DFT results

Ti2ZrMoS8 (P2/m, No. 10), uniaxially strained by -0.75% along [100]; r²SCAN+rVV10; DOS near EF (about ±0.4 eV): 0.287 states/eV per atom; spin polarization near the Fermi level: 34.25 %; highest spin magnetic moment among all atomic sites: 1.351 μ_B
SnPb2STe2 (P-3m1, No. 164); PET-OMat-S (machine-learned potential); cell volume per atom: 31.7 Å³/atom
FeAuSb4 (P2/m, No. 10), -3% (001) biaxial strain; PET-OMat-S (machine-learned potential); cell volume per atom: 22.8 Å³/atom
Fe2Pt3Al (Cmmm, No. 65), AFM, alternating (100) planes; DFT (PBEsol); DOS near EF (about ±0.4 eV): 1.275 states/eV per atom; highest spin magnetic moment among all atomic sites: 2.851 μ_B; energy relative to the ferromagnetically initialized state: 271.3 meV per Fe atom
InS (Pnnm), +3% uniaxial strain along [100], other dimensions held; DD-RSH-CAM; calculated direct band gap: 2.786 eV [measured: unstrained InS (orthorhombic, Pnnm): smallest direct gap = 2.58 eV (single crystal, 10 K, optical absorption)]
ordered Al0.625Ga0.375N (C222, No. 21), uniaxially strained by +1.5% along [100]; HSE06 hybrid DFT; calculated VBM–CBM gap: 3.73 eV
MnCr6Ga6 (Immm, No. 71); DFT (PBEsol); net magnetization: 0.32 Bohr magnetons per atom
C6H4ClNO2 (P-1); rVV10 (remark: doubtful); hole effective mass mh* harmonically averaged over directions: 3.801 m_e
Ag8Ni (I4/mmm); r²SCAN+rVV10; cell volume per atom: 16.2 Å³/atom
Ca3CoC4 (C2/m, No. 12); DFT-LDA; cell volume per atom: 14.4 Å³/atom
RbLiSnF6 (P312); PET-MAD-S 1.6 (machine-learned potential); GH: 13.52 GPa; VRH-averaged elastic modulus E: 35.05 GPa; C11: 49.62 GPa; C12: 20.75 GPa; C13: 18.36 GPa; C33: 44.42 GPa
SrZn5Se6 (C2/m); HSE06 hybrid DFT; mean distance d_avg of the 6 nearest atoms from the Zn site: 2.764 Å
Mo2Cr3 (I4/mmm); DFT (PBEsol); calculated VBM–CBM gap: 0.00 eV
TiTaGe (P4/nmm, No. 129), at the lattice parameters of HfTaGe; r2SCAN meta-GGA; average nearest-neighbor distance: 2.710 Å; mean distance d_avg of the 5 nearest atoms from the Ti site: 2.765 Å
LaCdIn2Al4 (P4/mmm); DFT (PBEsol); calculated VBM–CBM gap: 0.00 eV
MgZr3Ir2NiZn2 (Amm2); DFT (PBEsol); cell volume per atom: 16.7 Å³/atom
NaPuCO5 (P6_3/mmc, No. 194); MACE-MPA-0 (machine-learned potential); wavenumber of the lowest-lying optical phonon at the Brillouin zone centre (negative if imaginary): -83.36 cm-1
MgGa2GeN4 (I-42m); HSE06 hybrid DFT; calculated VBM–CBM gap: 3.50 eV
InGaSb2 (P4/mmm), +3% uniaxial strain along [110]; LDA (VWN); DOS near EF (about ±0.2 eV): 0.608 states/eV per atom; mean magnitude of the group velocity on the Fermi surface: 8.405 10⁵ m/s
LiCd2InSe4 (I-42m, No. 121), -1.5% (001) biaxial strain; HSE06 hybrid DFT; calculated direct band gap: 2.068 eV; hole effective mass mh* harmonically averaged over directions: 0.382 m_e; strain energy per atom: 1.654 meV atom⁻¹; average in-plane stress (tensile positive): -0.629 GPa
Zr3Pt2NiSi3 (P3m1, No. 156), at the lattice parameters of Ti3Pt2NiSi3; HSE06 hybrid DFT; calculated direct band gap: 1.831 eV; hole effective mass mh* harmonically averaged over directions: 1.290 m_e
CoIr4Zn (P4/mmm, No. 123); SCAN+rVV10; DOS near EF (about ±0.2 eV): 0.868 states/eV per atom; spin polarization near the Fermi level: -0.45 %; highest spin magnetic moment among all atomic sites: 1.803 μ_B
Co2InAg3Au4 (Amm2); r²SCAN+rVV10 (remark: not the ground state); DOS near EF (about ±0.2 eV): 0.366 states/eV per atom; spin polarization near the Fermi level: -19.98 %; highest spin magnetic moment among all atomic sites: 2.147 μ_B
Ni3Pt4Cu (P4/mmm, No. 123), uniaxially strained by +2% along [001]; DFT-LDA; cell volume per atom: 12.7 Å³/atom
NbOBrI2 (C2/m), +1% biaxial strain in the (010) plane; HSE06+D3(BJ); calculated direct band gap: 1.440 eV
ordered Cd2Ge0.5Si0.5O4 (P2/m, No. 10), +2.4% (010) biaxial strain; r2SCAN meta-GGA; effective mass of electrons: 0.18 m_e
PbIn2Se2Te2 (I-4m2, No. 119); vdW-DF-cx; E_f: -0.26 eV atom⁻¹
Ru2Co2Ni (I4mm, No. 107); r2SCAN meta-GGA (remark: doubtful); wavenumber of the lowest-lying optical phonon at the Brillouin zone centre (negative if imaginary): 117.3 cm-1
Ir3CuAl4 (P4/mmm, No. 123); r2SCAN meta-GGA; cell volume per atom: 13.3 Å³/atom
ordered Zr0.5Ti0.5O2 (I4_1md, No. 109), P = 12 GPa; PBEsol+U; effective mass of electrons: 1.02 m_e
NbWMoS6 (P3m1), -3% uniaxial strain along [11-20]; r²SCAN+D3(BJ); strain averaged over the two transverse directions: 0.644 %
Ag7AuCd2Sb (Cm, No. 8), at the lattice parameters of Ag7AuGa2Sb; DFT (PBEsol); DOS near EF (about ±0.4 eV): 0.262 states/eV per atom